According to LDA, LiTiNO (space group P6̄m2, No. 187) has a formation energy of -2.2 eV per atom. According to r2SCAN, VFeO₃ (space group R3, No. 146) has a magnetization M of 0.4 μ_B/atom. In experiments on VFeO3 (phase not stated), the saturation moment per atom is 0.03 μB (4.2 K, at 11 kG, weak net moment, vibrating coil magnetometer). According to r2SCAN, Ca₃LaFe₄C₄ (space group I4mm, No. 107) has a formation energy of 0.0 eV per atom. At the PBEsol level, In₅NP₂As₂ (space group R3m, No. 160) shows an average volume per atom of 24 Å^3/atom. At the MACE-MPA-0 (machine-learned potential) level, Zn₂SnGeP₄ (space group I4̄, No. 82) shows an average volume per atom of 22 Å^3/atom. At the PBEsol level, Ti₂Ir₂NiCuAl₂ (space group P4̄m2, No. 115) shows a lowest zone-center optical phonon frequency (negative if imaginary) of 89.25 1/cm, a phonon-limited basal-plane resistivity at 300 K of 63.40 micro-ohm cm, a phonon-limited resistivity along the c axis at 300 K of 75.71 micro-ohm cm, an e-ph coupling constant of 0.694 and an electron mean free path λ (300 K) of 1.798 nm. According to PBEsol, Ti2ReB2 (space group P4/mbm) has an average volume per atom of 11 Å^3/atom. Measurements on it find a volume of 11.09 Å³/atom (diffraction). According to optB86b-vdW, Pb₂NbO₄ (space group I4/mmm, No. 139) has an average volume per atom of 15 Å^3/atom. At the LDA (VWN) level, LiK₂AlCl₆ (space group Fm3̄m, No. 225) (remark: doubtful) shows a reciprocal of the direction-averaged inverse hole effective mass of 1.258 mₑ. According to mBEEF, SrPdF₆ (space group Fm3̄m, No. 225) ((001) biaxial strain, ε = +2%) has a theoretical E_g^dir of 2.877 eV. At the mBEEF level, NiAuBi3 (space group P21/m) shows a mean density of states in a window of roughly ±0.2 eV centred on E_F of 0.436 states/eV per atom. According to rVV10, N₃SO₂F (space group Cc, No. 9) (1.5 GPa) has a lowest zone-center optical phonon frequency (negative if imaginary) of 57.13 1/cm. According to r2SCAN+rVV10, HfZrPtSe₆ (space group P3m1, No. 156) ((0001) biaxial strain, ε = +0.5%) has a lowest zone-center optical phonon frequency (negative if imaginary) of 19.93 1/cm. At the r2SCAN+D3(BJ) level, bulk Janus 3R-MoSSe ((0001) biaxial strain, ε = -1.5%) shows a unit-cell edge length a of 3.189 angstrom, a c-axis lattice parameter of 19.08 angstrom, a mass per unit volume of 6.138 g/cm3, an average distance from each atom to its closest neighbor of 2.435 angstrom, a shortest center-to-vertex distance in the Se coordination polyhedron of 2.512 angstrom and a maximum first-shell bond length around selenium of 2.512 angstrom. According to r2SCAN+D3(BJ), Cs₂Pd₂PtSe₄ (space group Fmmm, No. 69) has an average volume per atom of 28 Å^3/atom. At the rigid-ion Morse (force field) level, anticotunnite Li₂O (uniaxial strain ∥ [100]: -0.8%) shows a total energy per atom referenced to zero strain of 0.228 meV/atom and a tension-positive uniaxial stress of -1.169 GPa. At the r2SCAN level, Fe7Ni (space group R-3m) shows a lowest zone-center optical phonon frequency (negative if imaginary) of 159.2 1/cm. According to vdW-DF-cx, SrAgAsO₄ (space group Cmcm, No. 63) has a formation energy of -1.7 eV per atom. At the HSE06+D3(BJ) level, Hf₂ZrPbSe₈ (space group P3m1, No. 156) shows an average volume per atom of 24 Å^3/atom. According to HSE06, NiAuIn2 (space group R3m) has a theoretical energy gap of 0.0 eV. At the rSCAN level, TaNbAs₂ (space group Imm2, No. 44) (remark: doubtful: it includes the strain energy of another functional's geometry) shows a formation energy of -0.7 eV per atom. At the MS2 level, TiPtAuAg (space group I4̄m2, No. 119) shows a mean density of states in a window of roughly ±0.2 eV centred on E_F of 0.649 states/eV per atom and a mean Fermi speed of 1.987 10⁵ m/s. At the PBEsol level, CuPt-ordered InGaP₂ (space group R3m, No. 160) shows a formation energy of -0.3 eV per atom. According to PBEsol, Cu₂CdGeSSe₃ (space group Cm, No. 8) (4 GPa) has an average volume per atom of 21 Å^3/atom.